DFT results

Within PET-MAD-S 1.6 (machine-learned potential), ordered HgSe0.25Te0.75 (space group I-42m, No. 121) (remark: without LO-TO splitting) is found to have a highest optical phonon frequency at Γ of 153 cm^-1. ordered Sn0.5Ge0.5 (space group C2/m, No. 12) (under biaxial strain of +3% in the (010) plane) was studied in GFN1-xTB (tight binding) (remark: doubtful: it relaxed to a cell whose proportions differ from the given one's by over 8%; without LO-TO splitting), where its highest optical phonon frequency at Γ equals 194 cm^-1. Within PBEsol, AlPdRhFe (space group Pmmm, No. 47) (remark: not the ground state; without LO-TO splitting) is found to have a highest optical phonon frequency at Γ of 301 cm^-1. PbGeSi4N8 (space group R3m) was studied in GFN1-xTB (tight binding) (remark: without LO-TO splitting), where its highest optical phonon frequency at Γ equals 711 cm^-1. rutile MgF2 (space group P42/mnm, No. 136) (under biaxial strain of +0.5% in the (001) plane) was studied in PBEsol (remark: without LO-TO splitting), where its highest optical phonon frequency at Γ equals 500 cm^-1. In experiments on unstrained MgF2 (rutile, P42/mnm), the highest zone-centre phonon is 511.2 cm⁻¹ (single crystal, 300 K, Raman spectroscopy). Within MACE-MPA-0 (machine-learned potential), TaCa3CAs2 (space group P-6m2, No. 187) (remark: without LO-TO splitting) is found to have a highest optical phonon frequency at Γ of 417 cm^-1. ordered Hf0.5Ti0.5VO4 (space group P2, No. 3) was studied in MACE-MPA-0 (machine-learned potential) (remark: without LO-TO splitting), where its highest optical phonon frequency at Γ equals 750 cm^-1. Within PBEsol, CuAu-type PtNi (remark: without LO-TO splitting) is found to have a highest optical phonon frequency at Γ of 248 cm^-1. PdAgKBr4 (space group Pmmm, No. 47) was studied in PBE (remark: without LO-TO splitting), where its highest optical phonon frequency at Γ equals 247 cm^-1. CuAu2ClBr2 (space group P3m1, No. 156) was studied in PET-OMat-S (machine-learned potential) (remark: without LO-TO splitting), where its highest optical phonon frequency at Γ equals 162 cm^-1. Within optB88-vdW, ReSSe (space group R3m, No. 160) (remark: without LO-TO splitting) is found to have a highest optical phonon frequency at Γ of 351 cm^-1. Al2NP (space group P3m1, No. 156) (under biaxial strain of -2% in the (0001) plane) was studied in PET-OMat-S (machine-learned potential) (remark: without LO-TO splitting), where its highest optical phonon frequency at Γ equals 639 cm^-1. SiS2-type BeCl2 (under biaxial strain of +2% in the (100) plane) was studied in MACE-MPA-0+D3(BJ) (machine-learned potential) (remark: without LO-TO splitting), where its highest optical phonon frequency at Γ equals 663 cm^-1. rutile SnO2 (under biaxial strain of +3% in the (001) plane) was studied in MACE-MPA-0 (machine-learned potential) (remark: without LO-TO splitting), where its highest optical phonon frequency at Γ equals 660 cm^-1. When unstrained SnO2 (rutile (cassiterite), P42/mnm) is measured, the highest zone-centre phonon is 773 cm⁻¹ (Raman). wolframite-type TaScO4 (under biaxial strain of -3% in the (001) plane) was studied in PBEsol (remark: without LO-TO splitting), where its highest optical phonon frequency at Γ equals 852 cm^-1. TiSnBa2O6 (space group Fm-3m, No. 225) (under biaxial strain of +2% in the (001) plane) was studied in PET-OMat-S+D3(BJ) (machine-learned potential) (remark: without LO-TO splitting), where its highest optical phonon frequency at Γ equals 711 cm^-1. Within PBE, B2 RuSc (space group Pm-3m, No. 221) (at a pressure of 16 GPa) (remark: without LO-TO splitting) is found to have a highest optical phonon frequency at Γ of 244 cm^-1. A sheet of SnCdSSe was studied in PBEsol (remark: without LO-TO splitting), where its highest optical phonon frequency at Γ equals 270 cm^-1. fluorite-type ScH2 (under biaxial strain of +3% in the (001) plane) was studied in LDA (remark: without LO-TO splitting), where its highest optical phonon frequency at Γ equals 1209 cm^-1. ordered Cd0.75Zn0.25Te (space group P-43m, No. 215) was studied in PBEsol (remark: without LO-TO splitting), where its highest optical phonon frequency at Γ equals 166 cm^-1. Within SevenNet-0 (machine-learned potential), PbHfSrBaO6 (space group Pmm2, No. 25) (remark: without LO-TO splitting) is found to have a highest optical phonon frequency at Γ of 719 cm^-1. Within SevenNet-0 (machine-learned potential), LaCsCl4 (space group R-3m, No. 166) (remark: without LO-TO splitting) is found to have a highest optical phonon frequency at Γ of 214 cm^-1. Within SevenNet-l3i5 (machine-learned potential), FeMn3F8 (space group P2/m, No. 10) (remark: without LO-TO splitting) is found to have a highest optical phonon frequency at Γ of 419 cm^-1. A nanosheet of GaSe (+1.2% equibiaxial in-plane strain) was studied in PBE (remark: without LO-TO splitting), where its highest optical phonon frequency at Γ equals 295 cm^-1.